First-principles data

When Al₂InGaS₆ [P-6m2] is calculated with HSE06, the calculated E_gap is 1.25 eV.
When Sm₂YCdZn₄ [R-3m] (uniaxial [0001] strain of -1%) is calculated with PBE, the DOS within ~0.2 eV of EF is 1.839 states/eV per atom, the spin polarization near the Fermi level is 69.71 % and the largest on-site spin moment is 5.576 Bohr magnetons.
We ran HSE06@PBE on Pb2ZnSTe2 [P3m1] and found that its calculated lowest direct band-gap energy E_dir is 1.530 eV.
When RuPdNiSi₆ [Imm2] is calculated with PET-OMat-S (machine-learned potential), the cell volume per atom is 14.8 Å3/atom.
When Ba₂TiSnO₆ [Pmm2] (ε_biax = +1% in the (010) plane, all other strains zero) is calculated with PBE (remark: doubtful), the harmonic mean of the directional hole effective masses is 1.152 m_0.
When In₃Ga₂AlAs₆ [Cm] is calculated with MACE-MPA-0 (machine-learned potential) (remark: without LO-TO splitting), the highest optical phonon frequency at Γ is 323 cm^-1.
When Al3B5N8 [Imm2] (at 4.5 GPa) is calculated with rev-vdW-DF2, the a is 2.688 Å, the lattice parameter b is 22.76 Å, the cell parameter along the c axis is 4.839 Å, the mass density is 2.771 g/cm³, the average nearest-neighbor distance ⟨dNN⟩ is 1.518 Å and the d_min(N–first shell) is 1.364 Å.
We ran PBE+U on ZnCr₂O₄ (zinc chromite) [I4₁/amd] and found that its a is 6.002 Å and its cell parameter along the c axis is 8.444 Å. Experimentally, it has a = 5.888, c = 8.309 Å (5.4 K, synchrotron X-ray powder diffraction).
We ran r2SCAN+rVV10 on SnGeSi₂O₈ [C2] (uniaxial [100] strain of -1.6%) and found that its cell volume per atom is 14.0 Å3/atom.
When Ba₂TiNbS₆ [P-3m1] is calculated with MACE-MPA-0 (machine-learned potential), the cell volume per atom is 23.7 Å3/atom.
When InGa5P3As3 [P3m1] (at 4.5 GPa) is calculated with PET-MAD-S 1.6 (machine-learned potential), the cell volume per atom is 21.1 Å3/atom.
We ran PBE on Sr₂VNbO₆ [P4/mmm] and found that its net magnetization is 0.18 Bohr magnetons per atom.